{"compound": "Pb2Sn2MgTe5", "space_group": "R3m", "method": "r2SCAN meta-GGA", "theoretical density [g/cm^3]": 6.774, "mean nearest-neighbour distance [angstrom]": 3.146, "cell parameter a [angstrom]": 4.494, "c [angstrom]": 55.24, "mean Te-site bond distance (CN = 6) [angstrom]": 3.184}
{"compound": "B8P6SbAs", "space_group": "Amm2", "system": "-3.6% uniaxial strain along [001]", "method": "DD-RSH-CAM", "calculated E_g (direct) [eV]": 1.344}
{"compound": "ScI3", "space_group": "P6_3/m", "method": "TASK", "calculated VBM–CBM gap [eV]": 2.48}
{"compound": "CaNiSi2", "space_group": "P6_3/mmc", "method": "DFT (PBEsol)", "bulk modulus B_0 [GPa]": 89}
{"compound": "VPdS2", "space_group": "P-6m2", "method": "HSE06 hybrid DFT", "V/N [Å³ per atom]": 15.6}
{"compound": "GaBN2", "space_group": "R3m", "method": "WC", "calculated VBM–CBM gap [eV]": 2.85}
{"compound": "In3Ga3AsP5", "space_group": "Pm", "method": "mBEEF", "calculated VBM–CBM gap [eV]": 1.40}
{"compound": "ramsdellite TiO2", "space_group": "Pnma", "system": "-1% biaxial strain in the (100) plane", "method": "HSE06 hybrid DFT", "calculated E_g (direct) [eV]": 4.307, "strain energy per atom [meV per atom]": 1.800, "avg. in-plane stress (+ = tension) [GPa]": -2.559, "measured": "unstrained TiO2 (anatase, I41/amd): smallest direct gap 3.5 eV"}
{"compound": "BaAgN", "space_group": "C2/c", "system": "+2.4% uniaxial strain along [010]", "method": "PBE0", "calculated VBM–CBM gap [eV]": 1.88}
{"compound": "Ag3AuS2", "space_group": "R32", "method": "DFT (PBEsol)", "elastic stiffness constant C13 [GPa]": 39.34, "elastic stiffness constant C33 [GPa]": 69.81, "elastic stiffness constant C44 [GPa]": 1.83, "VRH Poisson's ratio": 0.450}
{"compound": "NbPdSi", "space_group": "Pnma", "system": "+2% uniaxial strain along [100]", "method": "r2SCAN meta-GGA", "cell parameter a [angstrom]": 6.594, "cell parameter along the b axis [angstrom]": 3.711, "c [angstrom]": 7.438, "theoretical density [g/cm^3]": 8.299, "mean nearest-neighbour distance [angstrom]": 2.510, "shortest Si nearest-neighbour distance [angstrom]": 2.411, "measured": "NbPdSi (Pnma): a = 6.43, b = 3.767, c = 7.444 Å (Guinier powder X-ray diffraction, on the paper's own axes)"}
{"compound": "Li2Au2SeS", "space_group": "C2/m", "method": "r2SCAN meta-GGA", "V/N [Å³ per atom]": 23.5}
{"compound": "SnTiBr6", "space_group": "Fm-3m", "method": "HSE06 hybrid DFT", "strong optical absorption onset E_onset at 10 μm⁻¹ [eV]": 2.725, "reflectance at 589 nm [%]": 21.65, "index of refraction n for 589 nm light": 2.740, "extinction coefficient at 589 nm": 0.002, "index of refraction n for 193 nm light": 1.056, "extinction coefficient at 193 nm": 0.748}
{"compound": "PF3", "space_group": "Ama2", "method": "r2SCAN+D3(BJ)", "median optical excitation energy [eV]": 11.98}
{"compound": "Ga2InB3N6", "space_group": "P-62m", "method": "SOGGA", "remark": "doubtful", "hole conductivity effective mass (directional harmonic mean) [m_0]": 0.434}
{"compound": "Y2Ge3Si2", "space_group": "C2/m", "method": "DFT-LDA", "electronic DOS in a window of about ±0.2 eV centered on the Fermi energy [states/eV per atom]": 0.287}
{"compound": "SrMgPd4Sn2", "space_group": "R-3m", "method": "WC", "remark": "doubtful: it includes the strain energy of another functional's geometry", "E_form [eV atom⁻¹]": -0.70}
{"compound": "PtAuIn3", "space_group": "P2/m", "method": "BLYP", "electronic DOS in a window of about ±0.2 eV centered on the Fermi energy [states/eV per atom]": 0.313}
{"compound": "In9SnBi2", "space_group": "P4/mmm", "system": "+0.5% biaxial strain in the (001) plane", "method": "r2SCAN-L", "electronic DOS in a window of about ±0.4 eV centered on the Fermi energy [states/eV per atom]": 0.511}
{"compound": "MgZn5O6", "space_group": "C222", "system": "-1.6% biaxial strain in the (010) plane", "method": "r2SCAN meta-GGA", "V/N [Å³ per atom]": 11.8}
{"compound": "Ni4CuSe8", "space_group": "F-43m", "method": "HSE06 hybrid DFT", "remark": "doubtful: the cells may be in different spin or electronic states, so their differences needn't come from the stated change", "E_form [eV atom⁻¹]": -0.31}
{"compound": "Fe3Sn", "space_group": "Pm-3n", "method": "r2SCAN+rVV10", "electronic DOS in a window of about ±0.2 eV centered on the Fermi energy [states/eV per atom]": 0.364, "near-E_F spin polarization [%]": -38.31, "maximum atom-resolved spin moment [μ_B]": 2.824, "measured": "Fe3Sn (D0_19, P63/mmc): ordered moment 2.27 μB (for Fe, 77 K)"}
{"compound": "ScGaAlN3", "space_group": "P3m1", "method": "DFT-LDA", "E_form [eV atom⁻¹]": -1.36}
{"compound": "tetragonal BiOBr", "system": "-1.5% biaxial strain in the (001) plane", "method": "mTASK", "strong optical absorption onset E_onset at 10 μm⁻¹ [eV]": 4.960, "reflectance at 589 nm [%]": 14.89, "index of refraction n for 589 nm light": 2.256, "extinction coefficient at 589 nm": 0.000, "index of refraction n for 193 nm light": 3.022, "extinction coefficient at 193 nm": 1.675, "measured": "BiOBr (layered BiOBr, P4/nmm): refractive index 2.2 (nanostructure, at 1550 nm, in the basal plane, spectral ellipsometry)"}
{"compound": "ZrHf2Al4", "space_group": "I4/mmm", "method": "HSE06 hybrid DFT", "remark": "doubtful: it includes the strain energy of another functional's geometry", "E_form [eV atom⁻¹]": -0.43}
{"compound": "BeHgZn3Se5", "space_group": "C222", "system": "C2 order with 40% unlike pairs", "method": "HSE06 hybrid DFT", "V/N [Å³ per atom]": 22.9}
{"compound": "HfZr7", "space_group": "Immm", "system": "+1.2% biaxial strain in the (100) plane", "method": "r2SCAN meta-GGA", "V/N [Å³ per atom]": 23.5}
{"compound": "AgCuHgHfS4", "space_group": "I-4", "method": "r2SCAN meta-GGA", "E_form [eV atom⁻¹]": -0.74}
{"compound": "CuCoSnSe4", "space_group": "Imma", "method": "PBEsol+DMFT", "highest long-lived on-site d-electron moment in the paramagnetic (PM) phase [μ_B]": 0.146, "largest instantaneous d-shell magnetic moment [μ_B]": 1.345}
{"compound": "Hf2Zr4CoSn2", "space_group": "Amm2", "method": "r2SCAN meta-GGA", "lowest ω_opt(Γ) (< 0 if imaginary) [cm-1]": 75.42}
{"compound": "CaLaGaPb", "space_group": "Amm2", "method": "DFT (PBEsol)", "transverse sound velocity v_t of the polycrystalline aggregate [km/s]": 2.047, "θ_D from the mean sound velocity [K]": 220.2}
{"compound": "BaBi2", "space_group": "Fd-3m", "method": "BEEF-vdW", "remark": "doubtful", "relative total energy (P21/m phase taken as zero) [meV per atom]": 111.1}